DFT results

According to HSE06 hybrid DFT, NaNH2 (I-4) has a calculated least direct gap of 3.52 eV. At the HSE06 hybrid DFT level, Hg₂IBr₃ (R3̄, #148) shows a calculated least direct gap of 3.00 eV. At the r2SCAN meta-GGA level, Mg6Sn2Ge (P-3m1) shows a calculated least direct gap of 0.62 eV. At the DFT (PBE) level, Na₃CoH₆ (Fm3̄m, #225) shows a calculated least direct gap of 1.76 eV. At the HSE06 hybrid DFT level, NaLiB₂O₄ (P2₁/c, #14) shows a calculated least direct gap of 7.12 eV. According to HSE06 hybrid DFT, NaLu₂HF₆ (Cm, #8) has a calculated least direct gap of 7.51 eV. In the lab, RbIO3 (R3m) shows a band gap of 4.0 eV (powder) and a density of 4.56 g/cm³. At the HSE06 hybrid DFT level, rubidium iodate (R3m, #160) shows a calculated least direct gap of 4.26 eV, a density of 4.48 g/cm³ and an energy above competing phases of -103 meV/atom. According to optB86b-vdW, HgGaI₃Br (P1̄, #2) has a calculated least direct gap of 1.91 eV. According to HSE06 hybrid DFT, Tl4BrCl3 (Pmmm) has a calculated least direct gap of 2.47 eV. At the HSEsol level, NaIn₃Te₄ (I422, #97) shows a calculated least direct gap of 1.50 eV, a density of 5.95 g/cm³ and an energy above competing phases of 32 meV/atom. In the lab, Na3AlF6 (Fm-3m) shows a density of 2.77 g/cm³ (cubic, high-temperature cubic form, X-ray). At the r2SCAN0 level, sodium hexafluoroaluminate (Fm3̄m, #225) shows a calculated least direct gap of 9.76 eV, a density of 2.92 g/cm³ and an energy above competing phases of 70 meV/atom. According to HSE06 hybrid DFT, Ba₂AcNbO₆ (R3̄, #148) has a calculated least direct gap of 4.84 eV. At the HSE06 hybrid DFT level, BaYCuSe3 (Cmcm) shows a calculated least direct gap of 2.09 eV. According to r2SCAN+rVV10, MnF3 (C2/c) has a calculated least direct gap of 0.09 eV. According to HSE06 hybrid DFT, YBiTe₃ (P2₁/m, #11) has a calculated least direct gap of 0.45 eV. According to HSE06 hybrid DFT, zirconium nitride fluoride (P2₁/c, #14) has a calculated least direct gap of 3.75 eV, a density of 5.45 g/cm³ and an energy above competing phases of -95 meV/atom. According to r2SCAN meta-GGA, SrCuMn2O6 (C2/m) has a calculated least direct gap of 1.38 eV. At the HSE06 hybrid DFT level, Zr₂IBr₃ (P6̄m2, #187) shows a calculated least direct gap of 1.58 eV. At the HSE06 hybrid DFT level, Na₃AuO (Pm3̄m, #221) shows a calculated least direct gap of 1.81 eV. At the r2SCAN0 level, Si2O3(SO4) (Cm) shows a calculated least direct gap of 9.00 eV, a density of 2.30 g/cm³ and an energy above competing phases of 20 meV/atom. According to HSE06 hybrid DFT, Y₃Cu₃Sb₄ (I4̄3d, #220) has a calculated least direct gap of 0.70 eV. Experiment gives Sr3P2 (phase not stated) a density of 2.68 g/cm³. At the r2SCANh level, strontium phosphide (P3̄m1, #164) shows a calculated least direct gap of 2.41 eV and a density of 3.42 g/cm³. At the r2SCANh level, Si₃P₄S₁₂ (I4̄3d, #220) shows a calculated least direct gap of 3.73 eV, a density of 1.97 g/cm³ and an energy above competing phases of 58 meV/atom. According to HSE06 hybrid DFT, KNa3Cl4 (Pm-3m) has a calculated least direct gap of 6.29 eV. According to HSE06 hybrid DFT, NaLiTe (P6₃/mmc, #194) has a calculated least direct gap of 2.92 eV. According to HSE06 hybrid DFT, AlSiSe₃ (P3̄1m, #162) has a calculated least direct gap of 2.98 eV. Measurements on CoAs3 (Im-3) find a band gap of 0.25 eV (skutterudite, approximate). According to HSE06 hybrid DFT, skutterudite cobalt triarsenide (Im3̄, #204) has a calculated least direct gap of 0.66 eV. At the HSE06 hybrid DFT level, Si₂P₂Se (Cc, #9) shows a calculated least direct gap of 1.89 eV. At the r2SCANh level, LuCd₂NbO₆ (R3, #146) shows a calculated least direct gap of 3.93 eV, a density of 7.61 g/cm³ and an energy above competing phases of 45 meV/atom. At the HSE06 hybrid DFT level, NaTaB₂O₆ (P2₁, #4) shows a calculated least direct gap of 5.85 eV, a density of 3.97 g/cm³ and an energy above competing phases of 18 meV/atom. At the r2SCAN+rVV10 level, Al₃SbTe₆ (P31m, #157) shows a calculated least direct gap of 1.26 eV. According to HSE06 hybrid DFT, K3PdP2I (Cmmm) has a calculated least direct gap of 1.71 eV.